Computed values

CaPtWO6 (calcium platinum tungsten oxide) (space group P312, #149) / DFT (PBEsol) (remark: without LO-TO splitting) / highest Γ-point phonon frequency 746 cm^-1
HgCd4STe4 (space group R3m, #160), (0001) biaxial strain, ε = +0.8% / DFT (PBEsol) (remark: without LO-TO splitting) / highest Γ-point phonon frequency 262 cm^-1
Ga2In2As2PSb (space group P2, #3) / r2SCAN meta-GGA (remark: without LO-TO splitting) / highest Γ-point phonon frequency 309 cm^-1
AgRhS2 (silver rhodium sulfide) (space group R-3m, #166) / DFT (PBEsol) (remark: without LO-TO splitting) / highest Γ-point phonon frequency 404 cm^-1
TaCo3 (space group Pmmn) / r2SCAN meta-GGA (remark: without LO-TO splitting) / highest Γ-point phonon frequency 267 cm^-1
Mg2Zn2S3Te (space group P3m1), at 6 GPa / PET-MAD-S 1.6 (machine-learned potential) (remark: without LO-TO splitting) / highest Γ-point phonon frequency 448 cm^-1
Sb3S2 (space group I4/mmm, #139) / vdW-DF2 (remark: without LO-TO splitting) / highest Γ-point phonon frequency 199 cm^-1
C2BrNO (space group P-1, #2), P = 1.5 GPa / HSE06+D3 (remark: without LO-TO splitting) / highest Γ-point phonon frequency 2387 cm^-1
Mo2CoB2 (molybdenum cobalt boride) (space group Immm, #71), (001) biaxial strain, ε = -0.5% / PET-OMAD-S (machine-learned potential) (remark: without LO-TO splitting) / highest Γ-point phonon frequency 647 cm^-1
SrAu2MgSn (space group I-4m2) / PET-MAD-S 1.6 (machine-learned potential) (remark: without LO-TO splitting) / highest Γ-point phonon frequency 222 cm^-1
chalcopyrite CuGaSe2 (space group I-42d), +1.6% uniaxial strain along [100] / DFT-LDA (remark: without LO-TO splitting) / highest Γ-point phonon frequency 250 cm^-1; vs measured: unstrained CuGaSe2 (I-42d): highest zone-centre phonon 257 cm⁻¹ (polarised infrared reflectivity)
Ti2Os3P2 (titanium osmium phosphide) (space group R3m, #160) / HSE06 hybrid DFT (remark: without LO-TO splitting) / highest Γ-point phonon frequency 348 cm^-1
TaWSe3Te (space group P3m1, #156), (0001) biaxial strain, ε = +1.5% / rVV10 (remark: without LO-TO splitting) / highest Γ-point phonon frequency 267 cm^-1
SiBr2Cl (space group C2/m, #12) / MACE-MPA-0+D3(BJ) (machine-learned potential) (remark: without LO-TO splitting) / highest Γ-point phonon frequency 591 cm^-1
intermetallic Mg2Sc (space group Fd-3m, #227) / HSE06 hybrid DFT (remark: without LO-TO splitting) / highest Γ-point phonon frequency 391 cm^-1
La2Br4ICl (space group Amm2, #38), P = 1 GPa / r2SCAN meta-GGA (remark: without LO-TO splitting) / highest Γ-point phonon frequency 209 cm^-1
Sn2GeSi9 (space group P3m1, #156) / GFN1-xTB (tight binding) (remark: without LO-TO splitting) / highest Γ-point phonon frequency 454 cm^-1
SrSnSSe (space group Pmm2, #25) / DFT-LDA (remark: without LO-TO splitting) / highest Γ-point phonon frequency 226 cm^-1
Cs2KLa3Te6 (space group C2/m) / DFT (PBEsol) (remark: without LO-TO splitting) / highest Γ-point phonon frequency 141 cm^-1
MgLu2GeO6 (space group R3), -2.4% biaxial strain in the (0001) plane / r2SCAN meta-GGA (remark: without LO-TO splitting) / highest Γ-point phonon frequency 719 cm^-1
Mg2Y2Cu2As3P (space group Cm, #8) / r2SCAN meta-GGA (remark: without LO-TO splitting) / highest Γ-point phonon frequency 338 cm^-1
Ag2HgSnS2Se2 (space group Fmm2, #42) / DFT (PBEsol) (remark: without LO-TO splitting) / highest Γ-point phonon frequency 305 cm^-1
LaAlTe2 (lanthanum aluminum telluride) (space group Pm, #6) / DFT (PBEsol) (remark: without LO-TO splitting) / highest Γ-point phonon frequency 279 cm^-1
intermetallic Pd2PtSn (space group P4/mmm, #123), (001) biaxial strain, ε = -1.5% / HISS (remark: without LO-TO splitting) / highest Γ-point phonon frequency 216 cm^-1